Simulation summary

## AuNi<sub>3</sub> (Pm-3m, cubic)
AM05 results
DOS near E<sub>F</sub> (about ±0.2 eV): 1.715 states/eV per atom
average Fermi velocity: 2.160 10⁵ m/s
spin polarisation near the Fermi level: -77.48 %
maximum spin magnetic moment on a single atom: 0.526 μB

## InSbTeSSe (Pm, monoclinic)
r2SCAN+D3(BJ) results
remark: doubtful: the cell and its end members may not have kept one structure
mixing energy relative to InSbS<sub>2</sub>Se and InSbTe<sub>2</sub>Se in the P21/m structure: 60.64 meV per atom

## ZrSn<sub>2</sub>Se<sub>4</sub>Te<sub>2</sub> (P3m1, trigonal), ε<sub>biax</sub> = -0.75% in the (0001) plane
r2SCAN+D3(BJ) results
minimum optical phonon frequency ω<sub>min</sub> at the Γ point (imaginary modes negative): 16.29 cm-1

## NaInTe<sub>2</sub> (I-42d, tetragonal)
PET-OMat-S (machine-learned potential) results
E<sub>f</sub>: -0.6 eV atom⁻¹

## chalcopyrite MgSiP<sub>2</sub>
AM05 results
calculated energy band gap: 1.2 eV
observed: band gap = 2.34 eV (chalcopyrite, UV-vis-NIR transmittance)

## HfTiPdCu (P4mm, tetragonal)
DFT-PBEsol results
E<sub>f</sub>: -0.4 eV atom⁻¹

## Mn<sub>2</sub>AsPSe<sub>8</sub> (P-1, triclinic)
r2SCAN+rVV10 results
calculated density: 5.383 g/cm3
mean NN distance: 2.469 angstrom
lattice parameter along the a axis: 6.297 angstrom
unit-cell edge length b: 7.083 angstrom
lattice parameter c: 7.130 angstrom
As–neighbour distance averaged over the 6 closest atoms: 2.583 angstrom

## SrPdP (P6<sub>3</sub>/mmc, hexagonal)
HSE03+SOC results
calculated energy band gap: 0.0 eV